Task: estimate the PET-MAD-S 1.6 (machine-learned potential) result for Nb5 W1 (space group No. 12).
Answer: volume 17.8 Å³ per atom

Q: What does r2SCAN+rVV10 give for P substituting for O in NiAs-type BaO (space group P63/mmc) (1 in 24)?
A: The net spin moment of the cell is 1 μB and the largest spin moment on one atom is 0.621 μB.

Task: estimate the evGW@r2SCAN result for a neutral Cu interstitial in BeCu2Cl4 (space group I-42m) (35-atom cell).
Answer: calculated gap between filled and empty levels 2.147 eV

Task: estimate the DFT (PBEsol) result for the (001) surface of beta-BiFeO3 (space group Pnma) (8.1 Å film) (remark: not the ground state).
Answer: work function 4.67 eV
In experiments on BiFeO3 (R3c), the work function is 4.8 eV.

Q: What does DFT (r2SCAN) give for Cl substituting for Sb in zinc-blende GaSb (space group F-43m) (1 in 16)?
A: The lattice constant a is 6.155 Å, the mean distance from the doped site to its 4 nearest neighbours is 2.733 Å and the change in volume per atom is 1.118 %.

Q: What does vdW-DF2 give for Fe3 Si1 (space group No. 225)?
A: The density of states within about 0.4 eV of the Fermi level is 0.983 states/eV per atom, the spin polarisation near the Fermi level is 9.06 % and the largest spin moment on one atom is 2.475 μB.
In the lab, it shows an ordered moment of 2.4 μB (for Fe).

Q: What does HSE06+D3(BJ) give for a neutral N vacancy (site 1 of 3) in VS2N3Br2 (space group P-1) (32-atom cell)?
A: The net spin moment of the cell is 1 μB and the largest spin moment on one atom is 0.955 μB.

Task: estimate the PET-OMat-S (machine-learned potential) result for ordered ZrW$_{0.5}$Mo$_{1.5}$ (space group No. 166).
Answer: formation energy -0.13 eV per atom

Q: What does SevenNet-l3i5 (machine-learned potential) give for Ti3Ni5 (space group P4/mmm)?
A: The volume is 12.5 Å³ per atom.

Q: What does DFT (r2SCAN) give for Cd1 Lu4 Pt1 (space group No. 216)?
A: The lattice constant a is 13.34 Å.
Experimentally, Cd1 Lu4 Pt1 (F-43m) has a = 13.34 Å (Guinier powder X-ray diffraction).

Q: What does DFT (r2SCAN) give for a (010)-oriented surface of K1 Rb1 Se5 (space group No. 8) (21.0 Å film)?
A: The ionization energy is 4.53 eV.

Task: estimate the DFT (r2SCAN) result for a thin film exposing the (001) face of As2 Zr3 (about 10 Å thick, with Ti for the outermost Zr).
Answer: density of states within about 0.2 eV of the Fermi level 0.610 states/eV per atom, spin polarisation near the Fermi level 2.09 % and largest spin moment on one atom 0.691 μB